Q: What does rev-vdW-DF2 give for Ge$_2$SbGaTe$_5$ in #156 (P3m1 configuration, 30% heteroatomic pairs)?
A: The mean atomic volume is 28.7 Å³/atom.

Task: estimate the PET-MAD-S 1.6 (machine-learned potential) result for ScYSi$_2$O$_7$ in #5 (under biaxial strain of +2.4% in the (001) plane).
Answer: mean atomic volume 12.4 Å³/atom

Task: estimate the AM05 result for Y2OTe2 in P-6m2 (-2% uniaxial strain along [0001]).
Answer: mean atomic volume 26.6 Å³/atom

Q: What does MACE-MPA-0 (machine-learned potential) give for ordered In$_{0.6}$Al$_{0.4}$Sb in #5?
A: The mean atomic volume is 33.4 Å³/atom.

Experimentally, unstrained MgS (Fm-3m) has a volume of 17.61 Å³/atom (diffraction).
Q: What does MACE-MPA-0 (machine-learned potential) give for niningerite (MgS) (under biaxial strain of +3% in the (001) plane)?
A: The mean atomic volume is 18.4 Å³/atom.

Q: What does PET-MAD-S 1.6 (machine-learned potential) give for ordered Hf$_{0.5}$Ti$_{0.5}$NbN$_2$ in #10 (under biaxial strain of -0.75% in the (001) plane)?
A: The mean atomic volume is 10.6 Å³/atom.

Task: estimate the rSCAN result for ordered Ga$_{0.5}$Al$_{0.5}$As$_{0.5}$Sb$_{0.5}$ in #156 (under biaxial strain of -1% in the (0001) plane).
Answer: mean atomic volume 25.7 Å³/atom

Q: What does PBE give for NbScSr$_2$O$_6$ in #123?
A: The mean atomic volume is 13.7 Å³/atom.

Q: What does LDA give for ordered In$_{0.75}$Ga$_{0.25}$Se$_{0.75}$S$_{0.25}$ in #156 (under biaxial strain of +1.5% in the (0001) plane)?
A: The mean atomic volume is 26.7 Å³/atom.

Task: estimate the GFN1-xTB (tight binding) result for AlB$_3$N$_4$ in #44 (remark: doubtful: it relaxed to a cell whose proportions differ from the given one's by over 8%).
Answer: mean atomic volume 11.6 Å³/atom

Q: What does PBE give for HfZrN2 in C2/m (-1.2% uniaxial strain along [010])?
A: The mean atomic volume is 11.9 Å³/atom.

Task: estimate the vdW-DF2 result for AuAgLi$_3$Cl$_5$ in #44.
Answer: mean atomic volume 21.1 Å³/atom

Q: What does PBEsol give for In$_6$GaP$_7$ in #160?
A: The mean atomic volume is 24.6 Å³/atom.

Q: What does LDA give for CoRhRuTa in #47?
A: The mean atomic volume is 13.2 Å³/atom.

Task: estimate the r²SCAN result for MoW$_2$Si$_6$ in #21.
Answer: mean atomic volume 13.3 Å³/atom

Task: estimate the PET-MAD-S 1.6+D3(BJ) (machine-learned potential) result for Sn5MgO6 in P4mm (at 8 GPa).
Answer: mean atomic volume 14.5 Å³/atom

Q: What does GFN1-xTB (tight binding) give for Ti4C3N in Pm-3m (-1.6% biaxial strain in the (001) plane)?
A: The mean atomic volume is 9.5 Å³/atom.

Task: estimate the PET-MAD-S 1.6 (machine-learned potential) result for In$_{10}$Rh$_2$ZrCa in #47 (-3.6% uniaxial deformation along [001]).
Answer: mean atomic volume 21.9 Å³/atom

Task: estimate the optB88-vdW result for PbSn$_2$Si in #25.
Answer: mean atomic volume 34.4 Å³/atom

Q: What does PBE give for WZrHf$_2$C$_4$ in #12 (under biaxial strain of -1.5% in the (100) plane)?
A: The mean atomic volume is 11.7 Å³/atom.

Q: What does PBEsol give for Sn$_2$CO$_6$ in #5?
A: The mean atomic volume is 11.9 Å³/atom.

Task: estimate the LDA result for ordered Cd$_{0.75}$Zn$_{0.25}$Se$_{0.25}$Te$_{0.75}$ in #160 (at 0.5 GPa).
Answer: mean atomic volume 30.0 Å³/atom

Measurements on Mo (Im-3m) find a volume of 15.58 Å³/atom (diffraction).
Q: What does PBE give for Mo in #225?
A: The mean atomic volume is 16.0 Å³/atom.

As measured, In2Ag (I4/mcm) has a volume of 22.17 Å³/atom (diffraction).
Task: estimate the PBEsol result for In$_2$Ag in #12.
Answer: mean atomic volume 21.6 Å³/atom

Measurements on MgCl2 (P-3m1) find a volume of 22.68 Å³/atom (diffraction).
Q: What does PBEsol+D3 give for MgCl$_2$ in #136?
A: The mean atomic volume is 21.1 Å³/atom.

Task: estimate the PBE+D3(BJ) result for ordered CdS$_{0.75}$Se$_{0.25}$ in #156.
Answer: mean atomic volume 25.7 Å³/atom

Q: What does MACE-MPA-0 (machine-learned potential) give for Hf2PtZn in P4mm?
A: The mean atomic volume is 18.1 Å³/atom.

Q: What does r²SCAN give for HfSrSb$_2$Te$_2$ in #99?
A: The mean atomic volume is 28.6 Å³/atom.

Task: estimate the PBE result for ZrPbLi$_2$Se$_4$ in #25.
Answer: mean atomic volume 24.5 Å³/atom

Task: estimate the PET-OMAD-S (machine-learned potential) result for Ta$_3$LuO$_9$ in #11 (under biaxial strain of -0.75% in the (100) plane).
Answer: mean atomic volume 12.2 Å³/atom

Task: estimate the RPBE result for SnHfSr$_2$O$_6$ in #123.
Answer: mean atomic volume 14.4 Å³/atom

Experiment gives unstrained PtSi (Pnma) a volume of 14.95 Å³/atom (diffraction).
Q: What does MACE-MPA-0 (machine-learned potential) give for orthorhombic PtSi (under biaxial strain of -0.75% in the (010) plane)?
A: The mean atomic volume is 15.1 Å³/atom.